Calculated properties

We ran PW91 on gamma-CuTi-type ZrAg and found that its density of states within about 0.2 eV of the Fermi level is 0.564 states/eV per atom and its mean Fermi velocity is 4.772 10⁵ m/s. When ordered Ge1.5Si1.5N4 in Pm (uniaxially strained by -1% along [001]) is calculated with PBEsol+D3(BJ), the computed band gap is 3.10 eV. We ran rigid-ion Morse (force field) on SrAl2ZrO6 in I-42m and found that its volume is 10.3 Å³/atom. When CdSnSSe in Pmm2 is calculated with LDA (remark: doubtful), the mean Fermi velocity is 6.239 10⁵ m/s. We ran r²SCAN+D3(BJ) on SiO2 in P41212 (at 6 GPa) and found that its computed smallest direct gap is 6.651 eV. Experiment gives SiO2 (P42/mnm) at ambient pressure an optical gap of 8.75 eV (single crystal, 290 K, optical absorption threshold). We ran GGA-PBEsol on VMoN2 in P3m1 (P3m1 atomic arrangement with 19% mixed pairs) and found that its volume is 9.1 Å³/atom. We ran GGA-PBEsol on TiRuNiGa in P4mm and found that its volume is 13.2 Å³/atom. When ordered Co2Ge0.5Sn0.5 in P-6m2 is calculated with GGA-PBE, the density of states within about 0.2 eV of the Fermi level is 1.431 states/eV per atom, the spin polarisation near the Fermi level is -52.91 % and the largest spin moment on one atom is 0.935 μB.